According to r2SCAN meta-GGA, Ir3Co3Ti2 (R-3m) (superlattice with 2/2 periodicity) has a formation enthalpy of -0.46 eV per atom.
In experiments on MnB2 (P6/mmm), the ordered moment is 2.6 μB (powder, for Mn, neutron diffraction). At the BEEF-vdW level, MnB2 (P6/mmm) (remark: not the ground state) shows a density of states within about 0.4 eV of the Fermi energy of 0.373 states/eV per atom, a spin polarization ratio near the Fermi energy of -0.40 %, a maximum spin magnetic moment on a single atom of 1.853 μ_B, a MAE (positive for easy axis) of -0.102 meV/atom, an E_MCA/V (easy axis positive) of -2.159 MJ/m³ and an element-resolved orbital moment for the most magnetic element of 0.003 μ_B.